{"compound": "Cd4S4SeZn", "space_group": "No. 8", "method": "DFT-r2SCAN", "V/N [A^3/atom]": 24.8}
{"compound": "parkerite-type Bi2Pd3Se2", "method": "PET-OMAD-S (machine-learned potential)", "V/N [A^3/atom]": 21.3}
{"compound": "L10 AgPd", "space_group": "No. 123", "method": "PET-MAD-S 1.6 (machine-learned potential)", "V/N [A^3/atom]": 16.1}
{"compound": "Cd2MgO6Zn3", "space_group": "No. 146", "method": "SevenNet-l3i5 (machine-learned potential)", "V/N [A^3/atom]": 13.8}
{"compound": "CdZn5S5O", "space_group": "P3m1", "method": "SevenNet-0 (machine-learned potential)", "V/N [A^3/atom]": 19.8}
{"compound": "NbO5Ta", "space_group": "No. 10", "method": "PET-OMat-S (machine-learned potential)", "V/N [A^3/atom]": 14.3}
{"compound": "Rb2TeBrCl5", "space_group": "I4mm", "method": "DFT-r2SCAN", "V/N [A^3/atom]": 31.4}
{"compound": "AlIn3P3Sb", "space_group": "No. 25", "method": "DFT-r2SCAN", "V/N [A^3/atom]": 26.3}
{"compound": "BiLi2Mg", "space_group": "No. 123", "method": "DFT-r2SCAN", "V/N [A^3/atom]": 20.9}
{"compound": "α-germanium(II) selenide", "method": "rev-vdW-DF2", "V/N [A^3/atom]": 23.4, "lab value": "volume 22.91 Å³/atom (diffraction)"}
{"compound": "zircon (ZrSiO4)", "method": "DFT (LDA)", "V/N [A^3/atom]": 10.6, "lab value": "volume 10.86 Å³/atom (diffraction)"}
{"compound": "PbS2Zn", "space_group": "No. 8", "method": "DFT-PBEsol", "V/N [A^3/atom]": 24.2}
{"compound": "Mo5Ta", "space_group": "No. 65", "method": "MACE-MPA-0 (machine-learned potential)", "V/N [A^3/atom]": 16.1}
{"compound": "KMnFeAs2", "space_group": "Cmme", "method": "DFT-PBEsol", "V/N [A^3/atom]": 19.1}
{"compound": "tetragonal tungsten silicide", "method": "SevenNet-0 (machine-learned potential)", "V/N [A^3/atom]": 13.7, "lab value": "volume 13.48 Å³/atom (diffraction)"}
{"compound": "ordered Cd0.5Hg0.5Se", "space_group": "No. 156", "method": "MACE-MPA-0+D3(BJ) (machine-learned potential)", "V/N [A^3/atom]": 29.3}
{"compound": "low cristobalite (silicon(IV) oxide)", "method": "rigid-ion Morse (force field)", "V/N [A^3/atom]": 13.3, "lab value": "volume 14.27 Å³/atom (diffraction)"}
{"compound": "MoSeTe", "space_group": "No. 160", "method": "PET-OMAD-S+D3(BJ) (machine-learned potential)", "V/N [A^3/atom]": 20.6}
{"compound": "AlGaO4Pb", "space_group": "No. 9", "method": "DFT-PBEsol", "V/N [A^3/atom]": 14.6}
{"compound": "AlP2Sc", "space_group": "No. 156", "method": "PET-OMat-S (machine-learned potential)", "V/N [A^3/atom]": 23.5}
{"compound": "Zn2SnSiO6", "space_group": "R3", "method": "MACE-MPA-0+D3(BJ) (machine-learned potential)", "V/N [A^3/atom]": 10.4}
{"compound": "ScCoSi", "space_group": "Pnma", "method": "DFT-PBE", "V/N [A^3/atom]": 14.6}
{"compound": "CCdSc3", "space_group": "No. 221", "method": "DFT-PBEsol", "V/N [A^3/atom]": 18.4}
{"compound": "GeHfN8Sn4", "space_group": "No. 6", "method": "DFT-r2SCAN", "V/N [A^3/atom]": 15.9}